formula  symmetry  system  measured  theory  remark  result
GaSnTe2  P4/mmm  -  -  r2SCAN  doubtful  lowest optical phonon at the zone centre (negative if imaginary) 39.66 cm⁻¹
Co2Ni2Mn  R-3m  -  -  PET-OMat-S (machine-learned potential)  -  lowest optical phonon at the zone centre (negative if imaginary) 92.55 cm⁻¹
NaSbO2  R-3m  at 4.5 GPa  -  PBE  -  density 5.277 g/cm³; mean distance to the nearest neighbour 2.380 Å; mean distance from the Sb site to its 4 nearest neighbours 2.354 Å
YAlN2  P4/mmm  -  -  rSCAN  -  shear modulus (Hill average) 144.7 GPa; Young's modulus (Hill average) 346.3 GPa; elastic constant C11 387.7 GPa; elastic constant C12 68.25 GPa; elastic constant C13 107.8 GPa
W3MoS8 (tungsten molybdenum sulfide)  Imm2, No. 44  -2% biaxial strain parallel to (010)  Mo0.25W0.75S2 (alloy, P63/mmc): optical gap = 1.9 eV (1 layer, reflectance contrast at room temperature)  PBE+D3(BJ)  -  calculated smallest direct gap 1.387 eV
SnHfSiO6  P2, No. 3  at 1.5 gigapascals  -  SevenNet-l3i5 (machine-learned potential)  -  volume 20.0 Å³/atom
AlInN2 (aluminum indium nitride)  R-3m, No. 166  uniaxial strain ∥ [0001]: +1.5%  Al0.5In0.5N (alloy, wurtzite, P63mc): optical gap = 2.56 eV (film, sputtered on sapphire, degenerate n-type 10^20-10^21 cm-3, Burstein-Moss shifted)  GW (G0W0@PBEsol)  -  calculated band gap 2.99 eV
HgBr (mercury bromide)  I4/mmm, No. 139  uniaxial strain ∥ [100]: +0.8%  -  optB88-vdW  -  calculated band gap 1.78 eV